Calculations on Cu₃SbSe₄ in Fmm2, #42 with DFT (r2SCAN) yield a density of states within about 0.4 eV of the Fermi level of 0.326 states/eV per atom.
Calculations on a (100)-oriented slab of SrAl₄ (about 9 Å thick, with La for the outermost Sr) with DFT (PBEsol) (remark: doubtful) yield a density of states within about 0.2 eV of the Fermi level of 0.406 states/eV per atom.
With WC, we obtain for the neutral V_Nb defect in orthorhombic perovskite rubidium niobate (30-atom cell) a net spin moment of the cell of 1 μB and a largest spin moment on one atom of 0.346 μB.
Calculations on a two-dimensional crystal of In₂SeS in P-3m1, #164 (1 layer) with HSE06@PBE (remark: doubtful) yield an electron affinity of 4.3 eV.
Calculations on α-gold monoselenide in C2/m, #12 with PBE+D3(BJ) yield a volume of 23 Å³ per atom. As measured, it has a volume of 23.11 Å³/atom (diffraction).
Calculations on GaBP₂(11-20) in P3m1, #156 (5.2 Å film) with PBE+D4 (remark: doubtful: it includes the strain energy of another functional's geometry) yield a surface energy of 1.0 J/m².
With RPBE, we obtain for a neutral Sb vacancy in PbSb2O6-type SrSb2O6 in P-31m (27-atom cell, from the pure elements) (remark: doubtful: it includes the strain energy of another functional's geometry) a formation energy of 10.7 eV.
Calculations on a two-dimensional crystal of TiPtSe₃Te in Cm, #8 (4 layers) with rev-vdW-DF2 yield a calculated band gap of 0.0 eV.